Computed values

Formula	Symmetry	Theory	Result	experiment
CaGaF5	C2/c	r²SCAN	EFG tensor eigenvalue Vzz for Ca -2.12 ×10²¹ V/m²; asymmetry parameter of the electric field gradient at Ca 0.57; absolute value of eQV_zz/h at the calcium nucleus 2.09 MHz; highest-frequency Ca NQR line 0.433 MHz; EFG tensor eigenvalue Vzz for Ga 7.04 ×10²¹ V/m²; asymmetry parameter of the electric field gradient at Ga 0.87	-
Rb2NaGaAs2	Ibam	r2SCAN+rVV10	EFG tensor eigenvalue Vzz for As -14.0 ×10²¹ V/m²; asymmetry parameter of the electric field gradient at As 0.22; absolute value of eQV_zz/h at the arsenic nucleus 105 MHz; highest-frequency As NQR line 53.0 MHz	-
GaSnI2Cl	Cmcm	r2SCAN+rVV10	EFG tensor eigenvalue Vzz for I -17.6 ×10²¹ V/m²; asymmetry parameter of the electric field gradient at I 0.11; absolute value of eQV_zz/h at the iodine nucleus 293 MHz; highest-frequency I NQR line 87.6 MHz; EFG tensor eigenvalue Vzz for Cl 4.29 ×10²¹ V/m²; asymmetry parameter of the electric field gradient at Cl 0.43	-
Sr2P2TeO9	P-1	r²SCAN	EFG tensor eigenvalue Vzz for Te -51.3 ×10²¹ V/m²; asymmetry parameter of the electric field gradient at Te 0.11	-
YGeS	I4/mmm	r²SCAN	EFG tensor eigenvalue Vzz for S -2.48 ×10²¹ V/m²; asymmetry parameter of the electric field gradient at S 0.00; absolute value of eQV_zz/h at the sulfur nucleus 4.16 MHz; highest-frequency S NQR line 2.08 MHz	-
Cd5ZnO6	C2/m	r²SCAN	EFG tensor eigenvalue Vzz for Zn -2.64 ×10²¹ V/m²; asymmetry parameter of the electric field gradient at Zn 0.16; absolute value of eQV_zz/h at the zinc nucleus 7.80 MHz; highest-frequency Zn NQR line 2.33 MHz	-
TiBiSb	Ima2	r²SCAN	EFG tensor eigenvalue Vzz for Ti -2.70 ×10²¹ V/m²; asymmetry parameter of the electric field gradient at Ti 0.02; absolute value of eQV_zz/h at the titanium nucleus 16.2 MHz; highest-frequency Ti NQR line 3.46 MHz; EFG tensor eigenvalue Vzz for Bi -52.1 ×10²¹ V/m²; asymmetry parameter of the electric field gradient at Bi 0.25	-
melilite-type Ba2FeGe2O7	-	r2SCAN+U	EFG tensor eigenvalue Vzz for Ge 8.91 ×10²¹ V/m²; asymmetry parameter of the electric field gradient at Ge 0.65; absolute value of eQV_zz/h at the germanium nucleus 42.2 MHz; highest-frequency Ge NQR line 6.79 MHz	-
Ti2Ni4Al3	P-3m1	r²SCAN	EFG tensor eigenvalue Vzz for Ti 0.05 ×10²¹ V/m²; asymmetry parameter of the electric field gradient at Ti 0.00; absolute value of eQV_zz/h at the titanium nucleus 0.301 MHz; highest-frequency Ti NQR line 0.064 MHz	-
Ag2Zn	I4/mmm	r²SCAN	EFG tensor eigenvalue Vzz for Ag 1.68 ×10²¹ V/m²; asymmetry parameter of the electric field gradient at Ag 0.00; EFG tensor eigenvalue Vzz for Zn -1.11 ×10²¹ V/m²; asymmetry parameter of the electric field gradient at Zn 0.00; absolute value of eQV_zz/h at the zinc nucleus 3.26 MHz; highest-frequency Zn NQR line 0.979 MHz	-
CeRu2Si2	I4/mmm	r²SCAN	EFG tensor eigenvalue Vzz for Ru 4.71 ×10²¹ V/m²; asymmetry parameter of the electric field gradient at Ru 0.00; absolute value of eQV_zz/h at the ruthenium nucleus 52.3 MHz; highest-frequency Ru NQR line 15.7 MHz; EFG tensor eigenvalue Vzz for Si 2.56 ×10²¹ V/m²; asymmetry parameter of the electric field gradient at Si 0.00	-
SrZrO3	R-3c	r²SCAN	EFG tensor eigenvalue Vzz for Sr 5.55 ×10²¹ V/m²; asymmetry parameter of the electric field gradient at Sr 0.00; absolute value of eQV_zz/h at the strontium nucleus 40.9 MHz; highest-frequency Sr NQR line 6.82 MHz; EFG tensor eigenvalue Vzz for Zr 2.25 ×10²¹ V/m²; asymmetry parameter of the electric field gradient at Zr 0.00	SrZrO3 (Pnma): field gradient asymmetry = 0.62 (for Sr, by nuclear magnetic resonance), quadrupole coupling = 31.2 MHz (for Sr, for ⁸⁷Sr, by nuclear magnetic resonance)
beta-europium orthosilicate	-	r²SCAN	EFG tensor eigenvalue Vzz for Si 1.18 ×10²¹ V/m²; asymmetry parameter of the electric field gradient at Si 0.61	-
Nb3FeRu2	Cmmm	r²SCAN	EFG tensor eigenvalue Vzz for Fe 1.23 ×10²¹ V/m²; asymmetry parameter of the electric field gradient at Fe 0.08	-
Na2BaPbSb2	Pmc21	r2SCAN+rVV10	EFG tensor eigenvalue Vzz for Ba 6.40 ×10²¹ V/m²; asymmetry parameter of the electric field gradient at Ba 0.50; absolute value of eQV_zz/h at the barium nucleus 36.5 MHz; highest-frequency Ba NQR line 19.0 MHz; EFG tensor eigenvalue Vzz for Pb 8.45 ×10²¹ V/m²; asymmetry parameter of the electric field gradient at Pb 0.61	-
YPdPtAg	Pmmm	r²SCAN	EFG tensor eigenvalue Vzz for Y 2.70 ×10²¹ V/m²; asymmetry parameter of the electric field gradient at Y 0.69; EFG tensor eigenvalue Vzz for Pd -8.29 ×10²¹ V/m²; asymmetry parameter of the electric field gradient at Pd 0.55; absolute value of eQV_zz/h at the palladium nucleus 132 MHz; highest-frequency Pd NQR line 37.7 MHz	-
BaAgGaSn2	I-4m2	r²SCAN	EFG tensor eigenvalue Vzz for Ba 2.40 ×10²¹ V/m²; asymmetry parameter of the electric field gradient at Ba 0.00; absolute value of eQV_zz/h at the barium nucleus 13.7 MHz; highest-frequency Ba NQR line 6.85 MHz; EFG tensor eigenvalue Vzz for Ag -3.68 ×10²¹ V/m²; asymmetry parameter of the electric field gradient at Ag 0.00	-
Tl3TiF6	Immm	r2SCAN+U	EFG tensor eigenvalue Vzz for Ti 7.94 ×10²¹ V/m²; asymmetry parameter of the electric field gradient at Ti 0.13; absolute value of eQV_zz/h at the titanium nucleus 47.4 MHz; highest-frequency Ti NQR line 10.1 MHz	-
magnesium dititanate	Cmc21	r²SCAN	EFG tensor eigenvalue Vzz for Mg -1.63 ×10²¹ V/m²; asymmetry parameter of the electric field gradient at Mg 0.97; absolute value of eQV_zz/h at the magnesium nucleus 7.82 MHz; highest-frequency Mg NQR line 2.08 MHz	-
Sc4AlN2S	P-6m2	r²SCAN	EFG tensor eigenvalue Vzz for Al -5.50 ×10²¹ V/m²; asymmetry parameter of the electric field gradient at Al 0.00; absolute value of eQV_zz/h at the aluminum nucleus 19.5 MHz; highest-frequency Al NQR line 5.85 MHz; EFG tensor eigenvalue Vzz for N 0.23 ×10²¹ V/m²; asymmetry parameter of the electric field gradient at N 0.00	-
C13H16Br2Zr	P-1	r2SCAN+rVV10	EFG tensor eigenvalue Vzz for Zr -4.17 ×10²¹ V/m²; asymmetry parameter of the electric field gradient at Zr 0.40; absolute value of eQV_zz/h at the zirconium nucleus 17.8 MHz; highest-frequency Zr NQR line 5.18 MHz	-
C8H9IO2	Cmc21	r2SCAN+rVV10	EFG tensor eigenvalue Vzz for O 17.1 ×10²¹ V/m²; asymmetry parameter of the electric field gradient at O 0.67; absolute value of eQV_zz/h at the oxygen nucleus 10.6 MHz; highest-frequency O NQR line 2.95 MHz; EFG tensor eigenvalue Vzz for I 116 ×10²¹ V/m²; asymmetry parameter of the electric field gradient at I 0.13	-
CaSi2B2O8	Pnma	r²SCAN	EFG tensor eigenvalue Vzz for B -0.39 ×10²¹ V/m²; asymmetry parameter of the electric field gradient at B 0.34; absolute value of eQV_zz/h at the boron nucleus 0.385 MHz; highest-frequency B NQR line 0.196 MHz	-
Sc4GaSbO	Cmcm	r²SCAN	EFG tensor eigenvalue Vzz for Ga -2.60 ×10²¹ V/m²; asymmetry parameter of the electric field gradient at Ga 0.10; absolute value of eQV_zz/h at the gallium nucleus 10.7 MHz; highest-frequency Ga NQR line 5.38 MHz; EFG tensor eigenvalue Vzz for Sb -3.40 ×10²¹ V/m²; asymmetry parameter of the electric field gradient at Sb 0.12	-